[DFT-PBEsol] rhombohedral Al₄C₃, biaxial ε∥ = +1%, (101̄0) plane: volume = 11.7 Å³/atom; vs measured: unstrained Al4C3 (R-3m): volume = 11.42 Å³/atom (diffraction)
[optB88-vdW] BaCu₂In in R3̄m, #166, cell parameters taken from BaPt₂In: density of states within about 0.2 eV of the Fermi level = 0.624 states/eV per atom, mean Fermi velocity = 4.831 10⁵ m/s
[DFT-r2SCAN] Mn3FeRh2 in P4/mmm (remark: without LO-TO splitting): highest zone-center phonon frequency = 258 cm-1
[DFT-r2SCAN] BaNi₂Ge₂ in Fmmm, #69: density of states within about 0.4 eV of the Fermi level = 0.571 states/eV per atom, highest zone-centre vibration of the computed cell = 258.1 cm⁻¹